Computed values

When intermetallic NbPd<sub>3</sub>Pt<sub>5</sub> (Imm2, #44) is calculated with GGA-PBEsol, the formation energy per atom is -0.39 eV atom⁻¹.
When AsCl5 (C2/m) (at 2 GPa) is calculated with rev-vdW-DF2, the mean atomic volume is 23.7 A^3/atom.
We ran PET-OMAD-S (machine-learned potential) on the sodium mercury phosphide Na<sub>4</sub>HgP<sub>2</sub> (R-3m, #166) and found that its formation energy per atom is -0.35 eV atom⁻¹.
When PdO<sub>2</sub>F (C222<sub>1</sub>, #20) is calculated with PBEsol+DMFT, the largest screened d-shell local moment in the paramagnetic phase is 0.711 μ_B and the highest instantaneous on-site magnetic moment of the d electrons is 1.277 μ_B.
When Li<sub>10</sub>SiP<sub>2</sub>Se<sub>12</sub> (P4<sub>2</sub>mc, #105) (uniaxial strain ε = +0.5% along [100]) is calculated with r²SCAN, the electron band mass is 0.48 m0.
We ran LDA on the copper indium tin antimonide Cu<sub>4</sub>In<sub>3</sub>Sn<sub>3</sub>Sb<sub>2</sub> (R3m, #160) (fixed Au<sub>4</sub>In<sub>3</sub>Sn<sub>3</sub>Sb<sub>2</sub> cell) and found that its electronic density of states near the Fermi level (within about 0.4 eV) is 0.481 states/eV per atom.
We ran r²SCAN on Co21B6Sn2 (Fm-3m) and found that its mean atomic volume is 10.0 A^3/atom.
We ran r²SCAN on intermetallic NiPtBi<sub>3</sub> (P2<sub>1</sub>/m, #11) (uniaxial strain ε = +1.5% along [001]) and found that its maximum first-shell Ni–neighbour separation r<sub>max</sub> is 2.853 Å.
When In<sub>2</sub>GaBSb<sub>4</sub> (I-42m, #121) is calculated with GGA-PBEsol (remark: without LO-TO splitting), the maximum zone-center phonon frequency (no LO-TO splitting) is 493 cm^-1.
We ran r²SCAN+rVV10 on Sn2CdO2I2 (C2/m) and found that its mean atomic volume is 24.9 A^3/atom.
We ran GGA-PBEsol on Pb2AlTaO6 (Fm-3m) and found that its lowest ω<sub>opt</sub>(Γ) (< 0 if imaginary) is 23.27 cm^-1, its average high-frequency dielectric constant is 6.582, its onset energy of strong light absorption (abs. coeff. 10/μm) is 3.725 eV, its reflectivity at 589 nm is 23.01 %, its 589 nm refractive index is 2.844 and its imaginary part of the refractive index at 589 nm is 0.000.
When CaGeS<sub>2</sub> (Fd-3m, #227) is calculated with DD-PBE0, the computed E<sub>gap</sub> is 2.66 eV.
We ran r²SCAN on intermetallic TaRuFeTl (F-43m, #216) and found that its formation energy per atom is 0.25 eV atom⁻¹.
When intermetallic YRu (Pm-3m, #221) is calculated with GGA-PBEsol, the mean atomic volume is 18.9 A^3/atom.
When Co (cobalt metal) (R-3m, #166) is calculated with GGA-PBEsol, the elastic modulus C<sub>12</sub> is 202.9 GPa, the elastic modulus C<sub>13</sub> is 132.3 GPa, the elastic modulus C<sub>33</sub> is 462.6 GPa, the elastic modulus C<sub>44</sub> is 106.8 GPa, the maximum atom-resolved spin moment is 1.648 μ_B and the ν (Hill average) is 0.300. As measured, Co (P63/mmc) has an ordered moment of 1.71 μB (powder, for Co). As measured, Co (fcc + hcp) has a Poisson's ratio of 0.32 (polycrystal, cast, mixed 33% fcc and 67% hcp).
When intermetallic HfPd<sub>2</sub>Cu (P4/mmm, #123) is calculated with HSE06, the electronic density of states near the Fermi level (within about 0.2 eV) is 0.526 states/eV per atom and the avg. Fermi velocity v<sub>F</sub> is 4.671 10⁵ m/s.
We ran r²SCAN on MoRhCoCu (F-43m) (remark: not the ground state) and found that its mean atomic volume is 13.1 A^3/atom.
We ran r²SCAN on BaRhSbO<sub>6</sub> (P-31c, #163) and found that its total magnetic moment per atom is 0.22 μB/atom.
When W2ReS4Se2 (#8) (at 1 GPa) is calculated with r²SCAN+D3(BJ), the maximum first-shell S–neighbour separation r<sub>max</sub> is 2.409 Å and the relative volume variation is -2.181 %.
We ran GGA-PBEsol on In4TeS3 (Pm) (remark: doubtful: it relaxed to a cell whose proportions differ from the given one's by over 8%) and found that its mean atomic volume is 25.0 A^3/atom.
We ran GGA-PBEsol on intermetallic Mn<sub>6</sub>FeCo<sub>5</sub> (Immm, #71) and found that its formation energy per atom is 0.03 eV atom⁻¹.
We ran r²SCAN+D3(BJ) on InSeBr (indium selenobromide) (P6<sub>3</sub>mc, #186) (remark: doubtful: the cell is unstable against strain in DFT) and found that its polycrystalline shear modulus in the Voigt-Reuss-Hill approximation is 9.23 GPa, its VRH Young's modulus is 24.63 GPa, its elastic modulus C<sub>11</sub> is 61.21 GPa, its elastic modulus C<sub>12</sub> is 40.91 GPa, its elastic modulus C<sub>13</sub> is 9.09 GPa and its elastic modulus C<sub>33</sub> is 23.84 GPa.
When PbSnSeTe (P4mm, #99) (uniaxial strain ε = -1.5% along [001]) is calculated with GGA-PBEsol, the mean atomic volume is 29.6 A^3/atom.
We ran OFR2 on Hf<sub>2</sub>Ta<sub>6</sub>SiGe<sub>3</sub> (C2, #5) and found that its mean atomic volume is 16.9 A^3/atom.
We ran LDA on intermetallic RuCo<sub>5</sub> (P-62m, #189) and found that its total magnetic moment per atom is 1.06 μB/atom.
When intermetallic CoRu<sub>7</sub> (Fm-3m, #225) is calculated with GGA-PBEsol, the bulk modulus B<sub>0</sub> is 333 GPa.
When the magnesium manganese telluride MgMn<sub>3</sub>Te<sub>4</sub> (P-43m, #215) is calculated with HSE06 (remark: not the ground state), the total magnetic moment per atom is 1.88 μB/atom.
We ran PET-OMAD-S (machine-learned potential) on intermetallic Cu<sub>3</sub>Ag<sub>2</sub>Sn (Amm2, #38) (remark: without LO-TO splitting) and found that its maximum zone-center phonon frequency (no LO-TO splitting) is 192 cm^-1.
When Mg2DyIn3 (Cmmm) is calculated with GGA-PBEsol, the formation energy per atom is -0.34 eV atom⁻¹.
We ran HISS on the indium bismuth telluride In<sub>2</sub>BiTe (P4/mmm, #123) and found that its computed E<sub>gap</sub> is 0.00 eV.
We ran SOGGA on SmBi<sub>2</sub>O<sub>4</sub>Cl (P4/mmm, #123) and found that its total magnetic moment per atom is 0.62 μB/atom.
We ran PBEsol+DMFT on intermetallic LuY<sub>2</sub>Fe<sub>9</sub> (R-3m, #166) and found that its largest screened d-shell local moment in the paramagnetic phase is 1.299 μ_B, its highest instantaneous on-site magnetic moment of the d electrons is 2.135 μ_B and its quasiparticle mass renormalization is 2.698.